MACE-MPA-0 (machine-learned potential) gives Sr3NiO4 in R-3c (remark: without LO-TO splitting) an ω_max(Γ) of 520 cm-1.
r²SCAN+D3(BJ) predicts that ordered WSTe0.75Se0.25 in Cm (-2.4% [010] uniaxial strain) has an E_strain of 8.031 meV/atom and a uniaxial stress (+ tensile, − compressive) of -5.165 GPa.
PBEsol predicts that YRhP in I41md has a frequency of the lowest Γ-point optical mode (negative values denote imaginary frequencies) of 111.9 cm-1.
PBEsol+DMFT gives Pd3InSn2Sb6 in R-3 a largest screened d-shell local moment in the paramagnetic phase of 0.015 μB, a largest unscreened (instantaneous) d-shell local moment of 0.747 μB and a QP mass enhancement of 1.004.
PBEsol predicts that Sr2SbTaO6 in C2/m (external pressure of 6 GPa) has a calculated E_gap of 1.16 eV.
r²SCAN+rVV10 gives Sc5Ge3 in P6_3/mcm (+0.8% [1-100] uniaxial strain) a V/N of 20.0 Å³/atom.
HSE06 predicts that MoNbSeTe3 in P3m1 has a mean density of states in a window of roughly ±0.4 eV centred on EF of 0.162 states/eV per atom, a spin polarization near the Fermi level of -40.86 % and a maximum site-projected spin moment of 0.706 μB.
PBEsol+D3 gives C8H14O4 in P1 (at 1.5 GPa) a calculated E_gap of 4.93 eV.
PBEsol+U+D3(BJ) predicts that LuSc2ZnN in P4/mmm has a frequency of the lowest Γ-point optical mode (negative values denote imaginary frequencies) of 112.5 cm-1.
HSE06 predicts that Co5CuP in P4/mmm (remark: doubtful: it includes the strain energy of another functional's geometry) has a formation energy per atom of -0.07 eV atom⁻¹.
PBEsol gives Ni2In3 in P-3m1 (-2.4% uniaxial strain along [0001]) a V/N of 17.2 Å³/atom. In the lab, unstrained Ni2In3 (P-3m1) shows a volume of 17.65 Å³/atom (diffraction).
SCAN predicts that Al4InGaP4As2 in Cm (+4.5% uniaxial strain along [001]) has an average electron effective mass of 0.35 m₀.
LDA gives C12H11Cl3CoN6 in P-1 (at 1 GPa) a magnetization M of 0.09 μB per atom.
SCAN predicts that TlF in Fm-3m has an average electron effective mass of 0.28 m₀.
SevenNet-l3i5 (machine-learned potential) gives AuLi4 in I4/m an elastic constant C44 of 17.50 GPa, a polycrystalline Poisson's ratio ν (Hill average) of 0.347, a longitudinal wave speed cL in a polycrystal of 2.885 km s⁻¹, a polycrystalline shear wave velocity of 1.397 km s⁻¹ and a Debye temperature ΘD from the average sound velocity of 183.8 K.
rev-vdW-DF2 gives InB4P3As2 in R3m a formation energy per atom of -0.04 eV atom⁻¹.
PBEsol gives Pt3Ni4Cu in I4/mmm (at 15 GPa) (remark: doubtful) a magnetization M of 0.23 μB per atom.
LDA predicts that Rb3BiAs6Se12 in P-3 (remark: doubtful: it includes the strain energy of another functional's geometry) has a formation energy per atom of -0.35 eV atom⁻¹.
M08-SO gives RbSO4F in P-1 a calculated E_gap of 9.05 eV.
SevenNet-l3i5 (machine-learned potential) gives In5Ga2P6As in R3m a shear modulus (VRH average) of 35.26 GPa, an aggregate Young's modulus Y (VRH) of 88.48 GPa, an elastic constant C11 of 111.2 GPa, an elastic constant C12 of 37.76 GPa, an elastic constant C13 of 32.75 GPa and an elastic constant C33 of 111.8 GPa.
WC predicts that L10 CoPt in P4/mmm (-2.25% (001) biaxial strain) has a mean density of states in a window of roughly ±0.2 eV centred on EF of 0.987 states/eV per atom, a Fermi velocity averaged over the Fermi surface of 4.175 10⁵ m/s, a spin polarization near the Fermi level of -58.78 % and a maximum site-projected spin moment of 1.786 μB. As measured, CoPt (P4/mmm) has an ordered moment of 1.7 μB (for Co, on a powder).
r2SCAN gives Cr2InC in P6_3/mmc (remark: doubtful: the run may have ended in a false, metastable or unconverged electronic or spin state) a magnetization M of 0.76 μB per atom.
PBE0-1/3 predicts that C12H10CuN12 in P-1 (-1.5% (001) biaxial strain) has a calculated E_gap of 5.68 eV.
r2SCAN predicts that Ni3In2Bi in P6/mmm (+0.75% biaxial strain in the (0001) plane) has a V/N of 17.9 Å³/atom.
vdW-DF-cx predicts that Au8Ag3 in C2/m has a mean density of states in a window of roughly ±0.4 eV centred on EF of 0.262 states/eV per atom.
LDA predicts that Zn5STe4 in I-4 has a formation energy per atom of -0.48 eV atom⁻¹.
M08-SO predicts that Mg2GaSbN4 in Pmc2_1 has a calculated E_gap of 4.59 eV.
MACE-MPA-0 (machine-learned potential) gives Pd9Ni2S in P4/mmm a formation energy per atom of 0.05 eV atom⁻¹.
PET-OMAD-S (machine-learned potential) gives ZnTiO3 in I4/mcm a V/N of 10.3 Å³/atom.
PBEsol gives Ca2NiCu3Ga4 in P-4m2 a frequency of the lowest Γ-point optical mode (negative values denote imaginary frequencies) of 56.11 cm-1.
SevenNet-0 (machine-learned potential) gives SrNi2Pb2 in I4/mmm (remark: doubtful: it relaxed to a cell whose proportions differ from the given one's by over 8%) a V/N of 23.6 Å³/atom.
HSE06+D3(BJ) predicts that MnCoO4 in P2_1 (remark: doubtful) has a calculated E_gap of 2.12 eV.